* tetragonal WCr4 (I4/m), neutral W-on-Cr antisite defect (W_Cr), 25-atom cell, W-rich: DFT-HSE06 (remark: doubtful: it includes the strain energy of another functional's geometry) E_form 0.30 eV
* MoCu (P4/mmm), (110) surface, 3.6 Å film: r2SCAN+rVV10 electronic density of states near the Fermi level (within about 0.2 eV) 0.598 states/eV per atom
* trigonal RbCrSe2 (P-3m1), (11-20) surface, 7.6 Å film: mBEEF CBM depth below vacuum 3.07 eV
* monoclinic AsP3 (Pm), free-standing 2D crystal, 2 layers: HSE06+D3(BJ) (remark: doubtful) ionisation energy 5.75 eV
* triclinic Pt2Au2Cu3 (P-1), Zn-for-Au substitution (Zn_Au), 1 in 8: DFT-HSE06 electronic density of states near the Fermi level (within about 0.4 eV) 0.277 states/eV per atom
* Ta4SnC2As (P-6m2), neutral C vacancy, 32-atom cell: DFT-HSE06 electronic density of states near the Fermi level (within about 0.4 eV) 0.313 states/eV per atom
* tetragonal ZnLaSn (I4/mmm): DFT-r2SCAN incompressibility 58 GPa
* tetragonal TaPt (P4/mmm), (110) surface, 13.8 Å film: r2SCAN+SOC electronic density of states near the Fermi level (within about 0.2 eV) 0.701 states/eV per atom
* rhombohedral Cd3Hg2SeTe4 (R3m), (11-20) surface, 9.1 Å film: N12-SX ionisation energy 5.42 eV
* heazlewoodite (Ni3S2), (0001) surface, 9.3 Å film: DFT-PBEsol surface energy γ 1.55 J m-2
* Y2PdGa (P4/mmm), (110) surface, 12.4 Å film: DFT (LDA) E_vac − E_F 3.68 eV
* Ca3CrN3 (Cmcm), (001) surface, 5.0 Å film: DFT-r2SCAN maximum atom-resolved spin moment 0.132 μB
* rhombohedral InCrO3 (R-3), (10-11) surface, 8.6 Å film: DFT-PBEsol ionisation energy 4.68 eV
* trigonal MgYNi2Ga2 (P-3m1): SevenNet-l3i5 (machine-learned potential) heat of formation -0.50 eV per atom
* La2ZnGa2 (C2/m): HISS theoretical E_gap 0.00 eV
* orthorhombic KNb3O8 (Cmcm), S-for-O substitution (S_O) (site 4 of 5), 6.25% S: DFT-HSE06 unit-cell edge length a 3.774 Å, length of lattice vector b 21.61 Å, unit-cell edge length c 9.259 Å, mean separation between the doped site and its nearest neighbour (NN) 2.199 Å, change in average atomic volume 3.481 %
* orthorhombic TiBr2I (Cmcm), Sn-for-Ti substitution (Sn_Ti), 1 in 8: rVV10 (remark: doubtful) electronic density of states near the Fermi level (within about 0.4 eV) 0.805 states/eV per atom, total spin magnetic moment of the cell 1.906 μB
* tetragonal LaPdSb2 (P4/nmm), (100) surface, 6.7 Å film: optB88-vdW E_vac − E_F 4.01 eV
* orthorhombic GaAlN2 (Pca21), (100) surface, 10.9 Å film: HSE06@PBE theoretical direct band gap 3.515 eV
* monoclinic Li2CaThTe4 (P2/m), neutral Cu interstitial (Cu_i), 32-atom cell: DFT-HSE06 theoretical largest spacing between adjacent energy levels near the Fermi level 1.414 eV, theoretical gap between the highest occupied and lowest unoccupied levels 0.000 eV
* monoclinic K2IrO4 (C2/m), (001) surface, 5.8 Å film: r2SCAN+D3(BJ) (remark: doubtful: it includes the strain energy of another functional's geometry) surface energy γ 0.56 J m-2
* orthorhombic Sc4SnGeO4 (Cmmm): DFT-HSE06 (remark: doubtful: it includes the strain energy of another functional's geometry) mixing energy relative to Sc2SnO2 and Sc2GeO2 in the I4/mmm structure 2.147 meV per atom
* Mg9Si5 (P63/m), As substituting for Si (site 1 of 3), 1 in 10: DFT-HSE06 electronic density of states near the Fermi level (within about 0.4 eV) 0.193 states/eV per atom
* rhombohedral RbNdO2 (R-3m): DFT-r2SCAN V/N 18.6 Å3/atom [experiment: volume 18.70 Å³/atom (diffraction)]
* tetragonal Pd5SnP (P4/mmm), In-for-Sn substitution (In_Sn), 1 in 4: OFR2 electronic density of states near the Fermi level (within about 0.4 eV) 0.362 states/eV per atom
* triclinic Ga4Al3AsSb6 (P1), neutral Ga vacancy defect (Vac_Ga) (site 3 of 4), 42-atom cell: DFT-HSE06 (remark: doubtful: a hybrid seldom loses a moment, so this one has probably kept a false state from its start) theoretical gap between the highest occupied and lowest unoccupied levels 0.000 eV, total spin magnetic moment of the cell 0.000 μB, maximum atom-resolved spin moment 0.006 μB
* Nb4VC5 (C2/m), (110) surface, 5.9 Å film: DFT-r2SCAN surface energy γ 3.21 J m-2
* tetragonal Sr2AgCu3As4 (P-4m2), neutral As vacancy defect (Vac_As) (site 2 of 3), 30-atom cell: v2-sregTM electronic density of states near the Fermi level (within about 0.4 eV) 0.339 states/eV per atom
* tetragonal Ag3Cu (P4/nmm), Cd-for-Ag substitution (Cd_Ag) (site 3 of 3), 1 in 24: DFT-PBEsol electronic density of states near the Fermi level (within about 0.4 eV) 0.289 states/eV per atom
* U2SbN2 (P-3m1): DFT-PBEsol heat of formation -1.11 eV per atom
* cubic V (Im-3m): MEAM (force field) V/N 13.9 Å3/atom [experiment: volume 13.78 Å³/atom (diffraction)]
* MoSSe, Cl-for-Se substitution (Cl_Se) in a sheet, 1 in 12: DFT-r2SCAN (remark: doubtful) E_vac − E_F 4.17 eV